Calculations on Nb5Cr (space group Cmmm) (5 GPa) with HISS yield a calculated band gap of 0.00 eV.

With DFT (PBEsol), we obtain for zircon lutetium orthovanadate a K0 of 147 GPa. Experiment gives LuVO4 (I41/amd) a bulk modulus of 147 GPa (powder, high-pressure X-ray diffraction in methanol-ethanol).

Calculations on InGe (space group Fd-3m) with DFT-LDA yield a ΔEf of 0.22 eV atom⁻¹.

With MACE-MPA-0 (machine-learned potential), we obtain for Hf2ZrRu3Fe3Si3 (space group Imm2) a ΔEf of -0.55 eV atom⁻¹.

Calculations on RaAl2H6 (space group R3m) with r2SCAN+SOC yield a V/N of 18.2 Å³ per atom.

With DFT-LDA, we obtain for NbPtGa (space group F-43m) a ΔEf of -0.62 eV atom⁻¹.

Calculations on MgPt2Si2 (space group C2/m) with r2SCAN+rVV10 yield a ΔEf of -0.71 eV atom⁻¹.

With r2SCAN meta-GGA, we obtain for cadmium selenide (CdSe) (space group R3m) (under uniaxial strain of -2% in the [1-100] direction) a calculated band gap of 1.03 eV. When unstrained CdSe (P63mc) is measured, the band gap is 1.7 eV (300 K).

With DFT-LDA, we obtain for Ni3Ag (space group C2/m) a magnetic moment of 0.43 μB/atom.

Calculations on SnGe3 (space group R-3m) (under uniaxial strain of +1% in the [11-20] direction) with SevenNet-l3i5 (machine-learned potential) yield a V/N of 26.6 Å³ per atom.

With DFT (PBEsol), we obtain for CdGa4As4Se (space group R3m) a V/N of 23.6 Å³ per atom.

Calculations on Ag2CdVS2Te2 (space group Fmm2) with DFT (PBEsol) yield a V/N of 25.7 Å³ per atom.

Calculations on GeCu2O4 (space group C2/c) with PBEsol+DMFT yield a maximum dynamically screened moment of a d shell in the paramagnetic state of 0.856 Bohr magnetons and a maximum instantaneous local moment of a d shell of 0.939 Bohr magnetons.

With r2SCAN meta-GGA, we obtain for MoGa2Al (space group I4/mmm) a V/N of 14.8 Å³ per atom.

Calculations on SnGeO4 (space group I-4m2) (+2% biaxial strain in the (001) plane) with HSE06 hybrid DFT yield a calculated band gap of 3.06 eV.

Calculations on Sr2PdPtO6 (space group P312) with DFT (PBEsol) yield an average high-frequency dielectric constant of 4.985 and a polarization-averaged long-wavelength refractive index of 2.233.

Calculations on Mg2Zn3STe4 (space group R3m) with PET-MAD-S 1.6 (machine-learned potential) yield a K0 of 44 GPa.

With r2SCAN+D3(BJ)-ATM, we obtain for Ca2AlTaO6 (space group R-3) a V/N of 11.0 Å³ per atom.

Calculations on GaAlPSb (space group Pmm2) with B3LYP yield a calculated minimum direct energy gap of 1.437 eV.

Calculations on Hf2CoPtGe2 (space group P3m1) with DFT (PBEsol) yield an electron-phonon resistivity at 300 K of 66.7 micro-ohm cm.

With DD-RSH-CAM, we obtain for calcium orthostannate (Ca2SnO4) (space group Pbam) a calculated band gap of 5.94 eV. When Ca2SnO4 (Pbam) is measured, the band gap is 5.05 eV.

With DFT (PBEsol), we obtain for Ca3InO (space group Pm-3m) an electronic DOS in a window of about ±0.2 eV centered on the Fermi energy of 0.701 states/eV per atom.

With DFT (PBEsol), we obtain for Y2CoPtC (space group P4/mmm) a K0 of 137 GPa.

With r2SCAN meta-GGA, we obtain for Mg2PtZn (space group P4/mmm) a V/N of 16.1 Å³ per atom.